Computed values

Formula & Space group & System & Method & Calculated E$_g$ [eV] & measured \\
\hline
AgGa$_3$Al & P6$_3$mc, No. 186 & (10$\bar{1}$0) surface plane, 10.2 Å thick & WC & 0.00 & - \\
Tl$_2$TeCl$_2$Br$_4$ & C2/m, No. 12 & (001) surface plane, 12.1 Å thick & mTASK & 3.12 & - \\
RbKC2 & Pnma & (010) surface, 14.3 Å film & DFT-PBEsol & 2.76 & - \\
K$_2$NaNbO$_4$ & I$\bar{4}$, No. 82 & - & BEEF-vdW & 4.16 & - \\
CrIn$_2$Se$_4$ & Imma, No. 74 & - & BEEF-vdW & 0.00 & - \\
Ta$_3$MoN$_4$ & P2/m, No. 10 & - & HISS & 0.00 & - \\
Au3In2Sb & Cmcm & - & MGGAC & 0.00 & - \\
PbS & P6$_3$/mmc, No. 194 & - & HSEsol & 0.23 & PbS (cubic, Fm-3m): band gap = 0.41 eV (298 K) \\
Pd$_4$Ag$_5$ & I4/mmm, No. 139 & (001) surface plane, 4.0 Å thick & SOGGA & 0.00 & - \\
HfTa$_2$WSi$_2$ & Fmm2, No. 42 & - & DFT (r2SCAN) & 0.00 & - \\
In5AsSb4 & R-3m & (11-20) surface, 4.2 Å film & hybrid DFT (HSE06) & 0.00 & - \\
TiSTe & P2/m, No. 10 & - & rVV10 & 0.00 & - \\
MgCd$_4$Se$_2$Te$_3$ & Cm, No. 8 & - & HISS & 1.94 & - \\
Ag2Cu & P4/nmm & (101) surface, 8.2 Å film & hybrid DFT (HSE06) & 0.00 & - \\
BaCrO4 & Cmcm & - & hybrid DFT (HSE06) & 4.15 & BaCrO4 (Pnma): band gap = 2.6 eV \\
delafossite ScAgO2 & R-3m & (11-20) surface, 4.8 Å film & DFT-PBEsol & 2.22 & bulk ScAgO2 (R-3m): optical gap = 3.8 eV (powder, diffuse reflectance) \\
NaICl$_2$ & P6$_3$/mmc, No. 194 & (11$\bar{2}$0) surface plane, 10.9 Å thick & r²SCAN+rVV10 & 1.95 & - \\
NbCu$_2$ & I4/mmm, No. 139 & (101) surface plane, 10.5 Å thick & HSE12s & 0.00 & - \\
Cu$_2$SiS$_3$ & Imm2, No. 44 & (010) surface plane, 10.8 Å thick & HISS & 1.81 & bulk Cu2SiS3 (phase not stated): band gap = 2.56 eV \\
MgYSn$_2$ & I4/mmm, No. 139 & - & SCAN+rVV10 & 0.00 & - \\
Ti$_4$GaC$_2$As & P$\bar{6}$m2, No. 187 & (11$\bar{2}$0) surface plane, 6.2 Å thick & DFT-PBEsol & 0.00 & - \\
Co$_2$AgAl$_4$ & R3m, No. 160 & - & DFT-PBEsol & 0.00 & - \\
RbGdO$_2$ & R$\bar{3}$m, No. 166 & (11$\bar{2}$0) surface plane, 7.0 Å thick & HISS & 3.59 & - \\
YGaF$_6$ & Fm$\bar{3}$m, No. 225 & (001) surface plane, 12.2 Å thick & BLYP & 5.06 & - \\
NiSn & - & (11$\bar{2}$0)-oriented film, approximately 14 Å thick, with Al on the outermost Sn sites & hybrid DFT (HSE06) & 0.00 & - \\
Na4HgP2 & R-3m & (11-20) surface, 7.5 Å film & DFT-PBEsol & 0.47 & - \\
KNa$_2$YBrCl$_5$ & P1, No. 1 & - & DFT-PBEsol & 4.98 & - \\
PtCu$_4$ & - & (001)-oriented film, approximately 7 Å thick, with Ag on the outermost Cu sites & hybrid DFT (HSE06) & 0.00 & - \\
BaInTaO$_5$ & - & (110)-oriented film, ~11 Å thick, indexed on the ordered crystal's axes & DFT-PBEsol & 2.59 & - \\
Fe$_3$Ga$_2$ & R$\bar{3}$m, No. 166 & (10$\bar{1}$1) surface plane, 13.5 Å thick & hybrid DFT (HSE06) & 0.00 & - \\
VPtS$_4$ & C2/m, No. 12 & two-dimensional crystal, 1L nanosheet & rVV10 & 0.00 & - \\
PtAgBi$_2$ & P$\bar{3}$m1, No. 164 & (10$\bar{1}$0) surface plane, 11.5 Å thick & hybrid DFT (HSE06) & 0.00 & - \\